DFT results

Calculations on B2 MnPd (No. 221) (+1.2% isotropic strain within the (001) plane) with HSE06 (remark: not the ground state) yield a mean atomic volume of 15.5 Å³/atom. Experimentally, unstrained MnPd (Pm-3m) has a volume of 15.63 Å³/atom (diffraction).

Calculations on SrP3 (No. 12) (at 3 GPa) with PBEsol yield a mean atomic volume of 20.1 Å³/atom.

Calculations on trinickel tetrasulfide (No. 12) with LDA yield a mean atomic volume of 13.3 Å³/atom. Experiment gives Ni3S4 (Fd-3m) a volume of 16.05 Å³/atom (diffraction).

Calculations on tetradecafluoropentacene (No. 14) (-1% isotropic strain within the (010) plane) with r²SCAN+rVV10 yield a mean atomic volume of 10.3 Å³/atom. In the lab, unstrained C22F14 (P21/c) shows a volume of 11.07 Å³/atom (173 K, diffraction).

With r2SCAN, we obtain for TiNb4Pt3 (No. 65) a mean atomic volume of 16.5 Å³/atom.

Calculations on PbSb2O6 (P-31m) (-3% biaxial strain in the (0001) plane) with LAK yield a mean atomic volume of 14.6 Å³/atom. As measured, unstrained PbSb2O6 (P-31m) has a volume of 14.49 Å³/atom (diffraction).

With r2SCAN, we obtain for NiB4 (R-3m) a mean atomic volume of 7.3 Å³/atom.

Calculations on Hf4BP3 (No. 221) with SevenNet-0 (machine-learned potential) yield a mean atomic volume of 17.0 Å³/atom.

Calculations on Sc2InS (No. 166) (uniaxial strain ε = +1.5% along [1-100]) with PBEsol yield a mean atomic volume of 20.3 Å³/atom.

With PBEsol, we obtain for TaCdCu (No. 129) a mean atomic volume of 16.3 Å³/atom.

With LDA, we obtain for Pb2WTiO6 (No. 12) a mean atomic volume of 12.1 Å³/atom.

Calculations on Ba2PbSe4 (I4/mmm) with r2SCAN yield a mean atomic volume of 34.1 Å³/atom.

Calculations on thortveitite-type scandium digermanate with LDA yield a mean atomic volume of 12.2 Å³/atom.

Calculations on ordered In0.8Ga0.2As (No. 82) with r2SCAN yield a mean atomic volume of 27.2 Å³/atom.

Calculations on Cd5Mg2Te7 (No. 160) with HSE06 yield a mean atomic volume of 34.8 Å³/atom.

With r2SCAN, we obtain for MgAg2MnO4 (No. 10) (-2.25% isotropic strain within the (001) plane) a mean atomic volume of 11.4 Å³/atom.